First-principles data

Q: What does N12 give for a neutral palladium antisite on the copper site in NbPd$_6$Cu (P4/mmm) (32-atom cell)?
A: The DOS within ~0.4 eV of E$_F$ is 0.793 states/eV per atom.

Task: estimate the DFT (PBEsol) result for Sc$_2$As(100) surface (P4/nmm) (11.8 Å film).
Answer: DOS within ~0.2 eV of E$_F$ 1.080 states/eV per atom

Q: What does DFT (PBEsol) give for Nb substituting for Ca in CaHf3N4 (P63/mmc) (1 in 6)?
A: The energy of substitution is 1.4 eV.

Q: What does r2SCAN meta-GGA give for the (100) surface of MnNiCu2 (I-4m2) (3.6 Å film)?
A: The electron work function is 4.3 eV.

Task: estimate the r²SCAN+SOC result for CaSn$_2$Te$_3$(100) surface (Immm) (11.2 Å film).
Answer: electron affinity (EA) 3.8 eV

Q: What does DFT (PBEsol) give for a neutral potassium vacancy defect (12-fold site) in K$_8$Na$_3$Tl$_{13}$ (R-3m) (24-atom cell)?
A: The DOS within ~0.4 eV of E$_F$ is 0.520 states/eV per atom.

Q: What does DFT (PBEsol) give for ScTiAg$_4$(101) surface (P4/mmm) (12.8 Å film)?
A: The DOS within ~0.2 eV of E$_F$ is 0.618 states/eV per atom, the degree of spin polarisation around E$_F$ is 26.87 % and the maximum local spin moment is 0.994 μ_B.

Task: estimate the HSE06 hybrid DFT result for the (100) surface of Fe2PdNi (I4/mmm) (7.2 Å film) (remark: doubtful: the cells may be in different spin or electronic states, so their differences needn't come from the stated change).
Answer: net spin moment 1.9 μ_B/atom

Q: What does HSE06 hybrid DFT give for substitutional antimony on the tellurium site in SnMoSe$_3$Te (P3m1) (1 in 4)?
A: The DOS within ~0.4 eV of E$_F$ is 0.188 states/eV per atom.

Q: What does r2SCAN meta-GGA give for a neutral Br vacancy in a sheet of YHBrI (36-atom cell) (remark: doubtful)?
A: The ionisation energy is 4.3 eV.

Q: What does AM05 give for a (110) surface slab of MnAu$_2$Zn (about 9 Å thick, with Pt for the outermost Au)?
A: The electron work function is 4.6 eV.

Q: What does r2SCAN meta-GGA give for a neutral native selenium interstitial in ordered Zr$_{0.2}$Ti$_{0.8}$Se$_2$ (P-3m1) (45-atom cell)?
A: The DOS within ~0.4 eV of E$_F$ is 0.284 states/eV per atom.

Q: What does r2SCAN meta-GGA give for CdSe(100) surface (Pmmn) (8.6 Å film)?
A: The calculated band gap is 1.8 eV.
Experimentally, bulk CdSe (α, P63mc) has a band gap of 1.74 eV (298 K).

Q: What does r2SCAN meta-GGA give for a neutral Se vacancy (site 2 of 3) in Sc5TeSe5 (P-1) (33-atom cell, from the pure elements)?
A: The formation enthalpy is 4.3 eV.

Task: estimate the HSEsol+SOC result for LaNbO$_4$(010) surface (P2/c) (5.7 Å film).
Answer: ionisation energy 7.8 eV

Q: What does r2SCAN meta-GGA give for Sc$_2$Al$_3$InTe$_8$ (C2/m)?
A: The mass per unit volume is 5.097 g cm⁻³, the mean nearest-neighbour distance is 2.740 Å, the cell parameter a is 14.70 Å, the cell parameter along the b axis is 8.394 Å, the c-axis length is 8.390 Å and the conventional unit-cell parameter β is 124.7 °.

Q: What does r2SCAN meta-GGA give for Al$_6$SO$_2$Se$_6$ (Imm2)?
A: The hole effective mass (harmonic mean over directions) is 1.328 mₑ and the ΔH$_{mix}$ relative to Al$_2$SSe$_2$ (Imm2) and Al$_2$OSe$_2$ (Imm2) is 1.427 meV/atom.

Task: estimate the rSCAN result for antifluorite Li$_2$O.
Answer: calculated width of the largest electronic gap close to E$_F$ 5.759 eV and calculated energy gap between occupied and unoccupied states 5.759 eV
Measurements on it find a band gap of 8.0 eV.

Task: estimate the DFT (PBEsol) result for the (100) surface of Ta6WMo (I4/mmm) (6.9 Å film).
Answer: DOS within ~0.2 eV of E$_F$ 1.178 states/eV per atom

Task: estimate the r2SCAN meta-GGA result for AuCuF$_6$(010) surface (P2$_1$/c) (11.0 Å film).
Answer: surface formation energy 0.5 J m⁻²

Q: What does HSE06 hybrid DFT give for substitutional zinc on the gallium site in SrIn$_6$Ga$_2$ (P4/mmm) (1 in 8)?
A: The DOS within ~0.4 eV of E$_F$ is 0.387 states/eV per atom.

Task: estimate the DFT-LDA result for Zr substituting for Hf (12-fold site) in Hf6VAs2 (P31m) (1 in 18).
Answer: DOS within ~0.4 eV of E$_F$ 0.778 states/eV per atom

Task: estimate the HSE06 hybrid DFT result for substitutional gallium on the silicon site in LaAu$_6$Si$_2$ (P4/mmm) (1 in 8).
Answer: energy of substitution -0.2 eV

Task: estimate the r²SCAN+D3(BJ) result for substitutional bromine on the tellurium site in a sheet of TaWS$_3$Te (1 in 6) (remark: doubtful).
Answer: electron work function 5.8 eV

Task: estimate the vdW-DF-cx result for La4Ni3PtSn2 (Cm).
Answer: DOS within ~0.4 eV of E$_F$ 0.776 states/eV per atom

Task: estimate the DFT (PBEsol) result for Cu$_2$HgSiS$_4$(100) surface (I-42m) (13.5 Å film).
Answer: electron work function 5.9 eV

Q: What does r2SCAN meta-GGA give for the (0001) surface of Fe4Ni (R-3m) (10.0 Å film)?
A: The electron work function is 4.8 eV.

Task: estimate the rev-vdW-DF2 result for BaSbAs$_2$ (C2/m).
Answer: DOS within ~0.4 eV of E$_F$ 0.155 states/eV per atom

Q: What does PET-OMat-S (machine-learned potential) give for V$_4$CoRu$_3$ (Im-3m)?
A: The mean atomic volume is 13 Å3/atom.

Q: What does PBEsol+SOC give for the (100) surface of CeCuOTe (P4/nmm) (12.1 Å film) (remark: doubtful)?
A: The surface formation energy is 0.7 J m⁻².

Task: estimate the HSE06 hybrid DFT result for a (100) surface slab of K$_2$NaScF$_6$ (about 12 Å thick, with H for the outermost F).
Answer: calculated band gap 4.2 eV

Q: What does DFT (PBEsol) give for Ga substituting for In (site 1 of 2) in InSb-IV (Cmcm) (1 in 12)?
A: The cell parameter a is 6.005 Å, the cell parameter along the b axis is 6.127 Å, the c-axis length is 17.54 Å, the mean distance between the dopant and its 8 nearest neighbours is 3.161 Å and the lattice volume change on a per-atom basis is -1.291 %.